Relaxed structures from a DFT study of interstitial Ta in AlN (P63mc)

They can include metastable forms and reference structures, such as a clean host or a free molecule. Learned potentials proposed many of the starting structures, and made any amorphous part.

A periodic cell (Al32N32Ta, charge +4, atomic moments summing to 0.7 μB), relaxed in r2SCAN with forces of up to 0.39 eV/Å left:
65
Lattice="7.7677 2.6908 -4.9791 -1.5535 8.0724 -4.9791 7.7677 2.6908 4.9791" pbc="T T T"
N 4.597 9.859 -8.038
N 7.703 9.829 -7.872
Al 6.056 8.858 -7.561
Al 3.189 9.05 -7.163
Al 7.629 9.773 -5.818
N 6.092 8.901 -5.657
N 9.306 8.996 -5.631
N 10.828 11.645 -5.622
N 4.652 6.274 -5.504
N 7.759 6.292 -5.547
N 3.101 8.987 -5.301
Al 4.655 4.469 -4.965
Al 6.217 7.175 -4.965
Al 9.292 7.194 -4.951
Al 12.387 12.558 -4.951
Al 7.685 4.523 -4.921
Al -0.066 7.159 -4.874
Al 3.137 7.15 -4.878
Al 4.717 9.896 -4.897
Ta 9.368 10.713 -4.03
N 4.644 4.411 -3.082
N 6.26 7.21 -3.083
N 9.286 7.221 -3.058
N 12.461 7.216 -3.097
N 13.954 9.804 -3.097
N 1.561 4.387 -3.03
N 7.7 4.513 -3.044
N 4.737 9.895 -3.031
N 10.869 4.545 -2.893
N 3.156 7.138 -2.902
N 7.853 9.907 -2.878
N 10.78 9.911 -2.837
Al 9.233 3.63 -2.633
Al 1.555 6.169 -2.647
Al 4.818 6.177 -2.578
Al 10.884 6.458 -2.584
Al 3.193 9.007 -2.642
Al -0.029 3.56 -2.453
Al 6.199 3.569 -2.45
Al 7.768 6.286 -2.451
Al 3.117 3.53 -2.437
Al 6.253 8.972 -2.437
Al 12.422 8.964 -2.443
Al 9.285 8.845 -2.182
Al 10.875 4.642 -0.841
Al 3.231 7.092 -0.816
N 4.769 6.206 -0.687
N 10.864 6.409 -0.679
N 9.381 3.546 -0.603
N 6.255 3.563 -0.561
N 7.801 6.243 -0.561
N 13.958 6.265 -0.567
N 3.104 3.601 -0.518
N 6.192 8.951 -0.518
N 1.522 0.906 -0.347
N 9.295 8.952 -0.322
Al 4.705 4.477 0.001
Al 6.234 7.127 0.002
Al 3.081 1.844 0.105
Al 7.788 4.464 0.066
Al 9.316 7.097 0.085
N 7.78 4.468 1.96
N 10.875 4.37 2.097
Al 6.216 3.612 2.527
Al 9.224 3.636 2.748

A periodic cell (Al78N78Ta, charge +4, atomic moments summing to 0.7 μB), relaxed in r2SCAN with forces of up to 0.26 eV/Å left:
157
Lattice="10.8748 2.6908 4.9791 6.2141 5.3816 -9.9581 -1.5535 8.0724 9.9581" pbc="T T T"
Al 7.759 6.257 -7.434
N 4.644 6.264 -5.531
N 7.776 6.308 -5.536
N 10.873 6.312 -5.547
Al 12.446 7.162 -4.959
Al 4.655 4.484 -4.929
Al 7.775 4.495 -4.946
Al 6.193 7.142 -4.949
Al 9.326 7.176 -4.938
N 12.405 7.214 -3.066
N 15.53 7.159 -3.061
N 13.958 9.861 -3.066
N 4.668 4.484 -3.006
N 7.768 4.48 -3.047
N 6.226 7.18 -3.046
N 9.33 7.17 -3.047
N 7.869 9.893 -2.989
N 10.796 9.915 -2.923
Al 6.226 3.575 -2.465
Al 7.775 6.26 -2.47
Al 13.958 6.322 -2.458
Al 15.504 8.93 -2.454
Al 6.248 8.978 -2.492
Al 3.124 3.574 -2.436
Al 4.675 6.278 -2.434
Al 10.89 6.272 -2.449
Al 12.427 8.973 -2.437
Al 9.309 8.822 -2.252
N 1.567 0.879 -0.587
N 7.798 6.28 -0.577
N 13.97 6.303 -0.554
N 6.252 8.985 -0.596
N 13.968 11.644 -0.556
N 4.674 11.674 -0.585
N 3.12 3.579 -0.471
N 6.238 3.569 -0.546
N 4.677 6.278 -0.471
N 10.894 6.274 -0.548
N 12.424 8.971 -0.539
N 7.765 11.666 -0.481
N 9.334 8.946 -0.434
N 10.896 11.664 -0.438
Al 3.123 1.73 -0.011
Al 4.708 4.461 0.009
Al 7.82 4.48 -0.023
Al 10.9 4.471 0.017
Al 3.122 7.213 0.021
Al 6.277 7.205 -0.011
Al 4.707 9.895 -0.007
Al 9.348 7.13 0.091
Al 12.432 7.181 0.065
Al 7.772 9.871 0.085
Al 10.903 9.854 0.109
Al 13.981 9.856 0.059
Al 6.198 12.564 0.065
Al 9.325 12.56 0.084
Al 12.468 12.565 0.089
N -0.022 1.72 1.886
N 3.117 1.725 1.887
N 7.839 4.494 1.865
N 10.909 4.482 1.918
N 6.281 7.212 1.885
N 4.721 9.915 1.883
N 6.222 12.561 1.946
N 15.571 12.553 1.912
N 4.722 4.455 2.039
N 9.346 7.161 1.97
N 12.446 7.171 1.986
N 7.784 9.875 1.959
N 10.9 9.854 1.993
N 13.995 9.857 1.98
N 9.333 12.548 1.957
N 12.467 12.543 1.965
N 1.502 4.446 2.05
N 3.115 7.247 2.052
Al 3.115 3.483 2.31
Al 1.479 6.325 2.31
Al 4.757 6.335 2.309
Al 6.408 3.476 2.377
Al 3.112 9.2 2.383
Al 9.369 3.576 2.494
Al 7.799 6.266 2.507
Al 10.891 6.26 2.538
Al 6.239 8.997 2.522
Al 9.329 8.965 2.529
Al 4.672 11.694 2.531
Al 7.774 11.666 2.539
Al 10.892 11.662 2.529
Al 14.016 11.657 2.537
Al 9.347 14.325 2.52
Al 12.464 14.332 2.512
Al 12.445 8.963 2.571
Al 1.406 4.389 4.129
Al 4.804 4.407 4.123
Al 3.114 7.36 4.131
N -0.123 3.507 4.297
N 6.332 3.523 4.286
N 3.1 3.623 4.298
N 1.621 6.243 4.321
N 4.624 6.275 4.296
N 3.113 9.126 4.297
N 9.332 3.577 4.39
N 7.727 6.26 4.396
N 6.198 8.956 4.414
N 9.308 8.965 4.414
N 4.666 11.687 4.429
N 7.767 11.669 4.43
N 10.872 11.673 4.415
N 12.437 14.356 4.398
N 10.867 6.262 4.455
N 12.442 8.964 4.529
N 14.005 11.673 4.453
Al 10.88 4.439 4.973
Al 7.798 4.474 4.993
Al 12.403 7.148 4.998
Al 6.212 7.179 5.013
Al 9.281 7.176 4.964
Al 1.545 9.904 5
Al 4.682 9.903 5.003
Al 7.761 9.873 4.998
Al 10.831 9.892 4.975
Al 9.319 12.573 5
Al 12.414 12.58 4.97
Al 13.986 15.242 4.994
Ta 3.187 5.339 5.88
N 0.019 7.167 6.886
N 6.21 7.174 6.903
N 9.257 7.18 6.854
N 1.58 9.852 6.902
N 4.662 9.851 6.895
N 7.763 9.871 6.893
N 10.828 9.893 6.875
N 9.322 12.575 6.897
N 12.383 12.614 6.861
N 3.128 7.081 6.967
Al 10.69 6.162 7.361
Al 7.747 6.266 7.503
Al 3.124 8.942 7.462
Al 0.014 8.965 7.478
Al 6.231 8.98 7.484
Al 9.292 8.966 7.474
Al 7.781 11.662 7.476
Al 10.862 11.688 7.479
Al 1.474 6.325 7.641
Al 4.771 6.37 7.703
N 3.125 8.935 9.358
N 6.244 8.947 9.377
N 9.359 8.952 9.373
N 7.804 11.647 9.369
N 10.911 11.638 9.38
Al 4.684 9.82 9.939
Al 9.296 7.168 9.974
Al 7.792 9.862 9.962
Al 10.89 9.858 9.98
N 4.685 9.798 11.827
N 7.786 9.859 11.858
Al 9.326 8.971 12.46

A periodic cell (Al32N32Ta, charge -3, atomic moments summing to 1.1 μB), relaxed in r2SCAN with forces of up to 0.29 eV/Å left:
65
Lattice="7.7677 2.6908 -4.9791 -1.5535 8.0724 -4.9791 7.7677 2.6908 4.9791" pbc="T T T"
N 4.633 9.905 -8.065
N 7.683 9.901 -8.045
Al 6.175 8.996 -7.448
Al 3.152 9.007 -7.341
N 7.685 6.262 -5.675
N 9.271 9.088 -5.687
N 6.199 8.987 -5.551
N 10.759 11.753 -5.583
N 4.652 6.303 -5.54
N 3.147 8.981 -5.491
Al 9.21 7.262 -5.233
Al 4.649 4.497 -4.976
Al 7.768 4.536 -4.964
Al 3.089 7.172 -4.981
Al 6.215 7.188 -4.972
Al 10.844 9.819 -4.989
Al 12.395 12.582 -4.976
Al -0.036 7.188 -4.942
Al 7.743 9.842 -4.924
Al 4.668 9.908 -4.939
N 8.898 7.401 -3.432
Ta 10.898 6.707 -3.277
N 10.863 4.249 -3.112
N 1.436 4.545 -3.074
N 7.775 4.527 -3.08
N 3.089 7.154 -3.115
N 6.187 7.195 -3.088
N 4.706 9.852 -3.062
N 13.907 9.954 -3.065
N 10.851 10.05 -3.13
N 4.72 4.554 -3.028
N 7.779 9.901 -3.033
Al 3.067 3.602 -2.7
Al 1.491 6.328 -2.564
Al 3.146 8.935 -2.564
Al 6.243 3.622 -2.539
Al 9.284 3.61 -2.459
Al 4.658 6.333 -2.548
Al 7.805 6.313 -2.484
Al 9.438 8.909 -2.491
Al 12.295 8.928 -2.502
Al 6.255 8.962 -2.48
Al 11.15 5.452 -1.438
N 6.278 3.556 -0.69
N 3.082 3.658 -0.724
N 4.638 6.419 -0.712
N 7.714 6.285 -0.564
N 6.182 8.991 -0.581
N 9.288 8.989 -0.556
N 1.521 0.906 -0.494
N 9.314 3.594 -0.516
N 14.003 6.302 -0.534
Al 4.739 4.582 -0.262
Al 9.357 7.123 -0.085
Al 3.109 1.851 -0.013
Al 6.164 7.192 0.037
Al 7.72 4.494 0.065
N 10.896 6.043 0.281
Al 10.8 4.166 0.483
N 5.136 4.801 1.501
N 7.786 4.454 1.939
N 10.841 4.371 2.258
Al 7.663 6.275 2.417
Al 6.04 3.593 2.516
Al 9.239 3.549 2.641

A periodic cell (Al78N78Ta, charge -3, atomic moments summing to 1 μB), relaxed in r2SCAN with forces of up to 0.12 eV/Å left:
157
Lattice="10.8748 2.6908 4.9791 6.2141 5.3816 -9.9581 -1.5535 8.0724 9.9581" pbc="T T T"
Al 7.728 6.271 -7.563
N 7.715 6.257 -5.702
N 10.865 6.33 -5.689
N 4.667 6.293 -5.577
Al 9.228 7.269 -5.215
Al 12.534 7.269 -5.204
Al 4.693 4.503 -4.994
Al 7.806 4.515 -5.004
Al 6.233 7.175 -4.986
N 12.934 7.501 -3.455
N 8.918 7.379 -3.427
Ta 10.935 6.685 -3.292
N 4.682 4.497 -3.079
N 7.777 4.48 -3.098
N 6.177 7.169 -3.087
N 7.794 9.902 -3.081
N 10.873 10.017 -3.131
N 15.575 7.13 -3.015
N 13.965 9.949 -3.026
Al 3.121 3.615 -2.498
Al 6.23 3.61 -2.517
Al 4.653 6.299 -2.51
Al 7.815 6.291 -2.512
Al 13.824 6.266 -2.459
Al 9.453 8.898 -2.512
Al 12.326 8.936 -2.486
Al 6.265 8.962 -2.512
Al 15.49 8.957 -2.515
Al 11.158 5.472 -1.431
N 3.12 3.59 -0.605
N 6.235 3.601 -0.615
N 4.659 6.301 -0.613
N 7.762 6.279 -0.603
N 6.225 8.976 -0.601
N 9.33 8.97 -0.58
N 12.441 8.993 -0.55
N 4.655 11.666 -0.584
N 7.777 11.66 -0.602
N 10.873 11.672 -0.608
N 13.998 11.692 -0.595
N 1.587 0.869 -0.508
N 14.026 6.288 -0.529
Al 4.668 4.511 -0.059
Al 9.4 7.118 -0.088
Al 3.12 1.809 -0.005
Al 7.79 4.505 -0.011
Al 3.11 7.192 -0.01
Al 6.228 7.182 -0.016
Al 12.442 7.183 0.025
Al 4.669 9.866 -0.006
Al 7.789 9.855 -0.011
Al 10.875 9.864 -0.008
Al 13.993 9.883 -0.019
Al 6.219 12.523 0.018
Al 9.325 12.559 -0.022
N 10.924 6.011 0.296
Al 10.809 4.163 0.467
N -0.03 1.803 1.844
N 1.537 4.491 1.823
N 4.666 4.516 1.812
N 3.101 1.814 1.868
N 7.805 4.491 1.874
N 3.119 7.176 1.89
N 6.217 7.178 1.888
N 9.269 7.22 1.916
N 4.685 9.856 1.898
N 7.77 9.885 1.895
N 10.87 9.883 1.895
N 13.986 9.896 1.888
N 6.23 12.53 1.887
N 12.435 12.537 1.854
N 9.331 12.569 1.862
N 15.559 12.566 1.892
N 12.497 7.242 1.967
N 10.852 4.288 2.257
Al 10.875 6.259 2.304
Al 3.105 3.635 2.385
Al 6.212 3.637 2.396
Al 12.441 14.32 2.416
Al 9.322 14.369 2.427
Al 1.572 6.258 2.464
Al 4.67 6.285 2.474
Al 7.779 6.29 2.493
Al 3.129 8.973 2.482
Al 6.235 8.969 2.483
Al 9.318 8.975 2.482
Al 12.438 9.009 2.486
Al 4.677 11.651 2.509
Al 7.786 11.672 2.485
Al 10.877 11.668 2.47
Al 14.001 11.672 2.476
Al 9.227 3.503 2.633
N 3.087 3.691 4.233
N 6.218 3.69 4.231
N 10.868 6.281 4.317
N 12.485 14.315 4.26
N 0.017 3.596 4.366
N 1.557 6.295 4.369
N 4.662 6.296 4.362
N 7.766 6.278 4.395
N 3.093 8.981 4.391
N 6.222 8.979 4.385
N 9.324 8.991 4.393
N 12.432 9.002 4.383
N 4.697 11.658 4.406
N 7.794 11.678 4.37
N 10.889 11.669 4.355
N 13.99 11.672 4.374
N 9.249 3.549 4.488
Al 10.844 4.488 4.913
Al 9.334 7.174 4.94
Al 12.404 7.183 4.9
Al 4.658 4.447 4.957
Al 1.576 4.486 4.988
Al 3.117 7.177 4.966
Al 6.217 7.175 4.969
Al 1.541 9.89 5
Al 4.665 9.874 4.972
Al 7.778 9.892 4.981
Al 10.877 9.886 4.97
Al 9.354 12.601 4.983
Al 12.42 12.582 4.961
Al 7.711 4.48 5.054
Al 13.936 15.214 5.068
N 9.327 12.297 6.841
N 0.013 7.168 6.876
N 3.097 7.222 6.868
N 6.218 7.218 6.869
N 9.334 7.201 6.855
N 10.908 9.838 6.873
N 1.528 9.87 6.902
N 4.654 9.881 6.873
N 7.749 9.853 6.884
N 12.476 12.525 6.854
Al 10.874 6.275 7.431
Al 6.208 8.98 7.45
Al 9.33 8.982 7.444
Al 10.932 11.632 7.415
Al 1.576 6.267 7.459
Al 4.662 6.339 7.451
Al 7.777 6.319 7.462
Al 3.103 8.993 7.457
Al 7.755 11.654 7.475
Al 0.055 8.904 7.593
N 6.204 8.96 9.348
N 3.113 8.981 9.352
N 9.332 8.969 9.355
N 7.786 11.627 9.41
N 10.801 11.692 9.4
Al 6.215 7.16 9.93
Al 7.757 9.819 9.937
Al 10.888 9.847 9.949
Al 4.667 9.88 9.922
Al 9.345 7.173 9.952
N 7.775 9.844 11.825
N 4.678 9.884 11.806
Al 9.327 8.966 12.459

A periodic cell (Al32N32Ta, charge -2, atomic moments summing to 1.7 μB), relaxed in r2SCAN with forces of up to 0.25 eV/Å left:
65
Lattice="7.7677 2.6908 -4.9791 -1.5535 8.0724 -4.9791 7.7677 2.6908 4.9791" pbc="T T T"
N 4.634 9.9 -8.069
N 7.705 9.909 -8.051
Al 6.192 9.017 -7.455
Al 3.158 8.993 -7.354
N 7.69 6.262 -5.655
N 9.273 9.081 -5.669
N 4.643 6.268 -5.576
N 6.196 8.979 -5.562
N 10.742 11.765 -5.591
N 3.156 8.957 -5.506
Al 9.205 7.262 -5.197
Al 7.764 4.527 -4.959
Al -0.032 7.171 -4.95
Al 3.091 7.15 -4.995
Al 6.204 7.18 -4.979
Al 10.838 9.843 -4.997
Al 12.399 12.583 -4.981
Al 4.673 4.493 -4.917
Al 4.67 9.899 -4.948
Al 7.731 9.851 -4.949
N 8.917 7.414 -3.379
Ta 10.908 6.679 -3.269
N 10.869 4.279 -3.16
N 1.448 4.543 -3.054
N 7.774 4.528 -3.077
N 3.088 7.146 -3.125
N 6.177 7.192 -3.096
N 4.701 9.856 -3.074
N 7.75 9.921 -3.056
N 10.853 10.008 -3.117
N 13.943 9.977 -3.076
N 4.72 4.553 -2.993
Al 3.073 3.6 -2.675
Al 3.145 8.933 -2.602
Al 6.249 3.616 -2.522
Al 9.298 3.629 -2.476
Al 1.497 6.327 -2.548
Al 4.654 6.337 -2.532
Al 7.791 6.314 -2.483
Al 6.238 8.963 -2.492
Al 9.345 8.978 -2.52
Al 12.384 9.008 -2.532
Al 11.208 5.416 -1.425
N 3.082 3.63 -0.674
N 6.269 3.557 -0.67
N 4.632 6.423 -0.695
N 7.718 6.283 -0.565
N 6.182 8.99 -0.593
N 9.298 8.958 -0.591
N 1.507 0.885 -0.506
N 9.311 3.6 -0.527
N 13.996 6.302 -0.531
Al 4.741 4.587 -0.247
Al 3.104 1.795 -0.072
Al 9.338 7.113 -0.04
Al 6.175 7.2 0.023
Al 7.72 4.494 0.061
N 10.903 6.063 0.275
Al 10.775 4.183 0.486
N 5.102 4.819 1.538
N 7.771 4.467 1.936
N 10.839 4.366 2.264
Al 7.679 6.278 2.435
Al 6.033 3.594 2.517
Al 9.214 3.558 2.633

A periodic cell (Al32N32Ta, charge -2, net moment 1 μB), relaxed in HSE06 with forces of up to 0.16 eV/Å left:
65
Lattice="7.7677 2.6908 -4.9791 -1.5535 8.0724 -4.9791 7.7677 2.6908 4.9791" pbc="T T T"
N 4.623 9.882 -8.071
N 7.695 9.911 -8.036
Al 6.187 8.998 -7.455
Al 3.153 8.936 -7.378
N 7.682 6.269 -5.665
N 9.289 9.082 -5.672
N 6.201 8.979 -5.561
N 10.739 11.784 -5.585
N 4.653 6.296 -5.536
N 3.159 8.955 -5.53
Al 9.21 7.251 -5.257
Al 7.769 4.54 -4.957
Al 3.088 7.17 -4.978
Al 6.214 7.195 -4.97
Al 4.668 9.897 -4.96
Al 10.839 9.887 -5.026
Al 12.398 12.601 -4.978
Al 4.683 4.534 -4.881
Al -0.047 7.198 -4.931
Al 7.737 9.843 -4.948
N 8.986 7.422 -3.422
N 10.878 4.249 -3.206
Ta 10.832 6.575 -3.242
N 1.446 4.544 -3.056
N 7.784 4.533 -3.073
N 3.103 7.155 -3.111
N 6.213 7.202 -3.086
N 4.695 9.861 -3.079
N 7.753 9.9 -3.051
N 10.853 9.909 -3.13
N 13.919 9.946 -3.069
N 4.744 4.568 -2.974
Al 3.084 3.595 -2.684
Al 1.501 6.331 -2.559
Al 3.134 8.947 -2.608
Al 6.261 3.607 -2.524
Al 9.319 3.642 -2.465
Al 7.822 6.324 -2.482
Al 4.674 6.351 -2.526
Al 12.373 8.947 -2.48
Al 6.23 8.973 -2.483
Al 9.335 8.962 -2.459
Al 11.309 5.48 -1.353
N 6.273 3.557 -0.674
N 3.088 3.658 -0.718
N 4.625 6.424 -0.687
N 7.72 6.297 -0.563
N 6.174 9.001 -0.584
N 1.493 0.897 -0.522
N 9.303 3.588 -0.52
N 13.987 6.322 -0.529
N 9.277 8.993 -0.549
Al 4.733 4.572 -0.277
Al 3.101 1.812 -0.088
Al 9.371 7.122 -0.075
Al 7.724 4.498 0.045
Al 6.169 7.206 0.028
N 10.922 6.07 0.322
Al 10.747 4.194 0.475
N 4.996 4.783 1.509
N 7.742 4.465 1.923
N 10.836 4.326 2.251
Al 7.678 6.28 2.422
Al 6.009 3.606 2.5
Al 9.196 3.547 2.622

A periodic cell (Al32N32Ta, charge -3, net moment 2 μB), relaxed in HSE06 with forces of up to 0.28 eV/Å left:
65
Lattice="7.7677 2.6908 -4.9791 -1.5535 8.0724 -4.9791 7.7677 2.6908 4.9791" pbc="T T T"
N 4.633 9.906 -8.068
N 7.685 9.901 -8.045
Al 6.176 8.997 -7.449
Al 3.154 9.008 -7.344
N 7.686 6.263 -5.673
N 9.273 9.086 -5.687
N 6.2 8.984 -5.551
N 10.762 11.748 -5.586
N 4.654 6.3 -5.538
N 3.151 8.976 -5.494
Al 9.21 7.263 -5.234
Al 4.649 4.495 -4.967
Al 7.769 4.537 -4.962
Al 3.089 7.168 -4.985
Al 6.216 7.186 -4.971
Al 10.845 9.821 -4.989
Al 12.392 12.586 -4.98
Al -0.039 7.186 -4.943
Al 7.744 9.84 -4.928
Al 4.669 9.908 -4.939
N 8.898 7.399 -3.437
Ta 10.903 6.706 -3.268
N 10.862 4.259 -3.125
N 1.436 4.546 -3.064
N 7.776 4.528 -3.078
N 3.089 7.157 -3.119
N 6.191 7.197 -3.087
N 4.702 9.854 -3.061
N 13.905 9.956 -3.062
N 10.848 10.051 -3.13
N 4.722 4.558 -3.018
N 7.78 9.901 -3.035
Al 3.07 3.601 -2.693
Al 1.494 6.331 -2.564
Al 4.659 6.339 -2.55
Al 3.14 8.938 -2.569
Al 6.246 3.621 -2.54
Al 9.288 3.612 -2.463
Al 7.809 6.315 -2.483
Al 9.438 8.903 -2.492
Al 12.292 8.923 -2.503
Al 6.253 8.965 -2.481
Al 11.141 5.448 -1.431
N 6.28 3.555 -0.69
N 3.084 3.652 -0.706
N 4.637 6.421 -0.714
N 7.709 6.289 -0.558
N 6.18 8.993 -0.582
N 9.284 8.985 -0.553
N 1.516 0.902 -0.498
N 9.318 3.591 -0.517
N 14.003 6.307 -0.532
Al 4.744 4.586 -0.266
Al 9.355 7.12 -0.075
Al 3.107 1.836 -0.026
Al 6.159 7.196 0.039
Al 7.725 4.493 0.061
N 10.894 6.045 0.286
Al 10.804 4.169 0.479
N 5.137 4.803 1.494
N 7.785 4.455 1.936
N 10.84 4.369 2.256
Al 7.66 6.274 2.419
Al 6.035 3.597 2.515
Al 9.236 3.548 2.637

A periodic cell (Al32N32Ta, charge -2, net moment 1 μB), relaxed in DD-RSH-CAM with forces of up to 0.20 eV/Å left:
65
Lattice="7.7677 2.6908 -4.9791 -1.5535 8.0724 -4.9791 7.7677 2.6908 4.9791" pbc="T T T"
N 4.624 9.882 -8.069
N 7.696 9.908 -8.037
Al 6.188 8.998 -7.456
Al 3.15 8.935 -7.38
N 7.684 6.27 -5.663
N 9.288 9.081 -5.671
N 6.202 8.979 -5.563
N 10.738 11.786 -5.582
N 4.655 6.296 -5.536
N 3.158 8.955 -5.534
Al 9.21 7.251 -5.251
Al 7.769 4.539 -4.958
Al 3.089 7.17 -4.978
Al 6.214 7.195 -4.97
Al 4.668 9.895 -4.964
Al 10.839 9.886 -5.025
Al 12.399 12.603 -4.976
Al 4.684 4.534 -4.88
Al -0.047 7.198 -4.932
Al 7.736 9.844 -4.949
N 8.985 7.422 -3.421
Ta 10.833 6.572 -3.24
N 1.45 4.545 -3.052
N 7.783 4.531 -3.074
N 3.104 7.156 -3.112
N 6.209 7.203 -3.086
N 4.692 9.861 -3.084
N 7.748 9.901 -3.052
N 10.853 9.907 -3.129
N 13.925 9.948 -3.071
N 4.744 4.569 -2.975
Al 3.086 3.594 -2.686
Al 1.503 6.331 -2.556
Al 3.132 8.948 -2.609
Al 6.26 3.608 -2.521
Al 9.318 3.639 -2.467
Al 4.673 6.35 -2.524
Al 7.818 6.324 -2.485
Al 12.38 8.95 -2.484
Al 6.226 8.974 -2.485
Al 9.329 8.963 -2.462
Al 11.31 5.48 -1.349
N 6.272 3.559 -0.673
N 3.089 3.655 -0.714
N 4.625 6.423 -0.687
N 7.719 6.298 -0.564
N 6.172 9.002 -0.585
N 9.278 8.995 -0.55
N 1.492 0.897 -0.526
N 9.304 3.588 -0.519
N 13.987 6.322 -0.529
Al 4.734 4.574 -0.27
Al 3.1 1.807 -0.086
Al 9.368 7.123 -0.069
Al 7.725 4.499 0.044
Al 6.168 7.207 0.027
N 10.921 6.072 0.321
Al 10.745 4.2 0.474
N 4.999 4.785 1.511
N 3.109 1.548 1.774
N 7.746 4.47 1.922
N 10.836 4.325 2.245
Al 7.681 6.282 2.426
Al 6.012 3.607 2.497
Al 9.199 3.548 2.62

A periodic cell (Al32N32Ta, charge -3, net moment 2 μB), relaxed in DD-RSH-CAM with forces of up to 0.31 eV/Å left:
65
Lattice="7.7677 2.6908 -4.9791 -1.5535 8.0724 -4.9791 7.7677 2.6908 4.9791" pbc="T T T"
N 4.633 9.906 -8.066
N 7.687 9.899 -8.046
Al 6.178 8.996 -7.452
Al 3.151 9.004 -7.348
N 7.686 6.264 -5.671
N 9.274 9.084 -5.684
N 6.202 8.984 -5.553
N 10.76 11.752 -5.584
N 4.655 6.301 -5.536
N 3.151 8.975 -5.499
Al 9.209 7.262 -5.228
Al 4.65 4.495 -4.963
Al 7.768 4.536 -4.963
Al 3.091 7.168 -4.983
Al 6.215 7.187 -4.97
Al 10.845 9.822 -4.988
Al 12.392 12.589 -4.979
Al -0.04 7.187 -4.943
Al 7.744 9.841 -4.929
Al 4.67 9.905 -4.944
N 8.894 7.401 -3.437
Ta 10.901 6.701 -3.267
N 10.861 4.25 -3.124
N 1.44 4.547 -3.06
N 7.775 4.526 -3.079
N 3.091 7.158 -3.117
N 6.186 7.198 -3.087
N 4.698 9.854 -3.067
N 10.849 10.047 -3.129
N 13.911 9.957 -3.065
N 4.723 4.558 -3.017
N 7.773 9.902 -3.037
Al 3.072 3.598 -2.696
Al 1.495 6.331 -2.56
Al 3.138 8.939 -2.569
Al 6.246 3.621 -2.536
Al 9.288 3.61 -2.465
Al 4.659 6.338 -2.546
Al 7.807 6.315 -2.487
Al 9.432 8.904 -2.494
Al 12.299 8.924 -2.505
Al 6.248 8.966 -2.483
Al 11.141 5.449 -1.429
N 3.085 3.648 -0.701
N 6.28 3.556 -0.688
N 4.636 6.418 -0.712
N 7.709 6.29 -0.56
N 6.178 8.995 -0.583
N 9.285 8.988 -0.552
N 1.514 0.902 -0.503
N 9.32 3.591 -0.517
N 14.003 6.308 -0.533
Al 4.746 4.586 -0.258
Al 9.352 7.122 -0.069
Al 3.106 1.829 -0.026
Al 6.159 7.196 0.037
Al 7.727 4.495 0.06
N 10.894 6.047 0.283
Al 10.802 4.177 0.477
N 5.138 4.803 1.496
N 7.79 4.46 1.934
N 10.841 4.367 2.249
Al 7.664 6.276 2.423
Al 6.039 3.599 2.511
Al 9.238 3.549 2.634
